Computed values

r2SCAN gives Ta2CSi in Pmc21, orthorhombic a mass density of 11.90 g cm⁻³, a mean NN distance of 2.225 Å, a unit-cell parameter a of 3.154 Å, a unit cell dimension b of 5.661 Å, a c-axis lattice parameter of 6.284 Å and an average distance from the Ta site to its first coordination shell of 2.709 Å. PBEsol gives Zr2NbCN2 in Cm, monoclinic (Cm ordering, 56% unlike pairs) a mass density of 6.973 g cm⁻³, a mean NN distance of 2.162 Å, a unit-cell parameter a of 10.59 Å, a unit cell dimension b of 6.008 Å, a c-axis lattice parameter of 5.355 Å and a conventional-cell β of 118.2 degrees. PBE gives Hg2ZnS3 in P3m1, trigonal a mass density of 6.326 g cm⁻³, a mean NN distance of 2.472 Å, a unit-cell parameter a of 4.099 Å, a c-axis lattice parameter of 10.15 Å and a mean Hg-site bond distance (CN = 4) of 2.569 Å. Measurements on LaCo2Si2 (I4/mmm) find a = 4.018, c = 10.08 Å (diffraction). PBE predicts that ThCr2Si2-type LaCo2Si2 in I4/mmm, tetragonal has a mass density of 6.447 g cm⁻³, a mean NN distance of 2.464 Å, a unit-cell parameter a of 3.975 Å, a c-axis lattice parameter of 10.20 Å and a mean Co-site bond distance (CN = 4) of 2.295 Å. Experimentally, Cu (Fm-3m) has a density of 8.9 g/cm³ (fcc, 298 K). PBE predicts that Cu in Fm-3m (remark: doubtful) has a mass density of 8.860 g cm⁻³. r2SCAN gives Sc2InGa2N5 in Immm, orthorhombic a mass density of 6.251 g cm⁻³, a mean NN distance of 2.168 Å, a unit-cell parameter a of 3.147 Å, a unit cell dimension b of 4.490 Å, a c-axis lattice parameter of 15.57 Å and a mean Ga-site bond distance (CN = 6) of 2.209 Å. PBEsol predicts that PtCu3 in P-6m2, hexagonal has a mass density of 12.80 g cm⁻³, a mean NN distance of 2.535 Å, a unit-cell parameter a of 2.628 Å, a c-axis lattice parameter of 8.362 Å and a mean Pt-site bond distance (CN = 12) of 2.646 Å. As measured, unstrained YN (Fm-3m) has a density of 5.9 g/cm³. PBE gives rock-salt YN in Fm-3m, cubic (-0.8% strain applied along the [110] axis) a mass density of 5.852 g cm⁻³, a mean NN distance of 2.440 Å, a minimum first-shell coordination distance d_min of N of 2.440 Å, a largest N–ligand distance in the first coordination shell of 2.452 Å and a mean lateral strain ε_lat of 0.157 %.